| crystal | space group | case | functional | remark | average volume per atom [Å^3/atom] | experiment |
|---|---|---|---|---|---|---|
| C3H5N9 | P-1 | at 1.5 GPa | PET-OMAD-S+D3(BJ) (machine-learned potential) | - | 8.6 | C3H5N9 (P-1) at ambient pressure: volume 9.92 Å³/atom (150 K, diffraction) |
| cubic perovskite barium bismuthate | - | at 4 GPa | mBEEF | - | 16.3 | BaBiO3 (C2/m) at ambient pressure: volume 16.35 Å³/atom (diffraction) |
| Hf₄S₃Se₇Sn | P3m1, no. 156 | - | PET-MAD-S 1.6+D3(BJ) (machine-learned potential) | - | 24.4 | - |
| VRu3 | I4/mmm | - | N12 | - | 13.3 | - |
| AlO₃Ti | Pnma, no. 62 | +3% biaxial strain in the (001) plane | r²SCAN | - | 9.3 | - |
| CoFe₈PdPt₆ | P1̄, no. 2 | at 20 GPa | PBEsol | - | 12.1 | - |
| CGe₂Si₇ | Imm2, no. 44 | - | r²SCAN | - | 18.5 | - |
| AuBa₄Bi₂Cu | P4/mmm, no. 123 | - | r²SCAN | - | 36.2 | - |
| PtSiTi | P6̄2m, no. 189 | - | r²SCAN | - | 14.8 | - |
| As₂CoZr₂ | P6₃/mmc, no. 194 | - | r²SCAN | - | 17.4 | - |
| Fe2Pd8Pt | C2/m | - | EAM (force field) | - | 14.2 | - |
| C₄MoSi₂Ta | P3m1, no. 156 | P3m1 order with 20% unlike pairs | r²SCAN | - | 11.8 | - |
| Hf6CoGa2 | P-62m | at 8 GPa | r²SCAN | - | 17.9 | - |
| Ru4Rh3Co | Pm | +0.8% biaxial strain in the (001) plane | MACE-MPA-0 (machine-learned potential) | - | 13.8 | - |
| Ru₄V₅W | P4/mmm, no. 123 | - | optPBE-vdW | - | 13.9 | - |
| NOSb | I2₁2₁2₁, no. 24 | -4.5% uniaxial strain along [001] | LDA | - | 19.0 | - |
| Cd₃Se₃TeZn | R3m, no. 160 | - | MACE-MPA-0 (machine-learned potential) | - | 30.0 | - |
| Cd₂Fe₃Ti | P4/mmm, no. 123 | - | r²SCAN | doubtful | 15.5 | - |
| Al₃As₂GaP₂ | Pm, no. 6 | - | r²SCAN | - | 21.6 | - |
| Ni₃S₄Sn | P4̄3m, no. 215 | - | LAK | - | 18.8 | - |
| FeMn₅ | Cm, no. 8 | -1.6% biaxial strain in the (100) plane | PET-OMat-S (machine-learned potential) | - | 10.4 | - |
| ordered MgAs₀.₅Sb₁.₅ | Cmc2₁, no. 36 | - | PBEsol | - | 32.0 | - |
| Zr4Ir2Co | R-3m | +2% biaxial strain in the (0001) plane | PBEsol | - | 19.0 | - |
| Fe₂NiPt₂Rh₃ | Amm2, no. 38 | - | PBEsol | - | 13.0 | - |
| W3Mo4 | Fmm2 | -0.8% uniaxial strain along [001] | r²SCAN | - | 15.8 | - |
| Ca2Ni6Cu3Ag | Imm2 | -0.75% uniaxial strain along [001] | r²SCAN | - | 14.3 | - |
| ordered Sc₀.₂Al₀.₈N | Immm, no. 71 | -2.4% biaxial strain in the (001) plane | r²SCAN | - | 8.6 | - |
| CdHgMgTe₄Zn | Pmm2, no. 25 | - | PET-OMAD-S (machine-learned potential) | - | 32.5 | - |
| Mg2Hg3Zn2Te7 | R3m | - | SevenNet-0+D3(BJ) (machine-learned potential) | - | 32.4 | - |
| Cu₃Ga₂Pt₂ | R3m, no. 160 | +3% uniaxial strain along [0001] | r²SCAN | - | 14.0 | - |
| Gd2Pd6In | P-3m1 | - | SOGGA | - | 18.3 | - |
| SSe₇Sn₂Ta₂ | P3m1, no. 156 | -0.8% biaxial strain in the (0001) plane | r2SCAN+D3(BJ) | - | 23.6 | - |